First-principles data

- In4TeSe2S (Cm), -1.5% biaxial strain in the (100) plane: rVV10 (remark: without LO-TO splitting) highest zone-center phonon 253 cm-1
- monoclinic Ag<sub>2</sub>GaLuSe<sub>2</sub>Te<sub>2</sub> (C2, #5): B3PW91 calculated smallest direct gap 2.309 eV
- HfV2SiC4 (P3m1): DFT-PBEsol volume 12 Å³/atom
- tetragonal CdSe<sub>5</sub>Sn<sub>4</sub> (I4/m, #87): DFT-HSE06 calculated smallest direct gap 0.423 eV
- rocksalt PSn (Fm-3m, #225): DFT-r2SCAN bulk modulus 82 GPa
- cubic MoW<sub>4</sub>Zr (F-43m, #216): PET-OMAD-S (machine-learned potential) longitudinal speed of sound in a polycrystal 4.967 km/s, transverse speed of sound in a polycrystal 2.497 km/s, elastic Debye temperature 322.9 K
- trigonal CsCu<sub>3</sub>S<sub>2</sub> (P-3m1, #164): rSCAN calculated smallest direct gap 2.057 eV
- rhombohedral Hf<sub>3</sub>S (R-3c, #167), on the lattice of Ti3S: DFT-r2SCAN density of states within about 0.2 eV of the Fermi level 0.449 states/eV per atom
- cubic Co<sub>2</sub>InSc (Fm-3m, #225): SevenNet-l3i5 (machine-learned potential) shear modulus (Hill average) 22.72 GPa, Young's modulus (Hill average) 64.56 GPa, elastic constant C11 155.0 GPa, elastic constant C12 126.3 GPa, elastic constant C44 30.92 GPa, Poisson's ratio (Hill average) 0.421
- hexagonal FLi (P6<sub>3</sub>/mmc, #194): CHGNet 0.3.0 (machine-learned potential) volume 10 Å³/atom [expt.: FLi (Fm-3m): volume = 8.17 Å³/atom (diffraction)]
- CeFeGe3 (I4mm): DFT-r2SCAN volume 18 Å³/atom
- rhombohedral Al<sub>3</sub>BInSb<sub>5</sub> (R3m, #160): PET-OMat-S (machine-learned potential) elastic constant C44 23.07 GPa, Poisson's ratio (Hill average) 0.286, Vickers hardness (empirical estimate) 3.785 GPa, longitudinal speed of sound in a polycrystal 4.236 km/s, transverse speed of sound in a polycrystal 2.319 km/s, elastic Debye temperature 250.4 K
- orthorhombic BTa (Cmcm, #63), +0.75% uniaxial strain along [001]: DFT-PBEsol density of states within about 0.2 eV of the Fermi level 0.208 states/eV per atom, mean Fermi velocity 6.579 10⁵ m/s, energy relative to the unstrained cell 0.916 meV/atom, uniaxial stress, positive in tension 3.686 GPa
- rhombohedral CdO<sub>6</sub>Sn<sub>2</sub>Sr (R3, #146): DFT-r2SCAN density 6.369 g/cm³, mean distance to the nearest neighbour 2.119 Å, lattice constant a 5.557 Å, lattice constant c 15.60 Å, mean distance from Cd to its 6 nearest neighbours 2.373 Å, mean distance from Sr to its 6 nearest neighbours 2.518 Å
- orthorhombic Hg<sub>2</sub>SSe<sub>2</sub>TeZn<sub>2</sub> (Pmm2, #25): PET-OMAD-S (machine-learned potential) shear modulus (Hill average) 19.51 GPa, Young's modulus (Hill average) 52.31 GPa, highest zone-centre vibration of the computed cell 253.0 cm⁻¹, energy of mixing from Hg4SSe2Te and Zn4SSe2Te in the Pmm2 structure 16.59 meV/atom, Poisson's ratio (Hill average) 0.340, longitudinal speed of sound in a polycrystal 3.435 km/s
- SrSbO3 (R-3): SevenNet-l3i5 (machine-learned potential) (remark: doubtful: the cell is unstable against strain in DFT) bulk modulus 119 GPa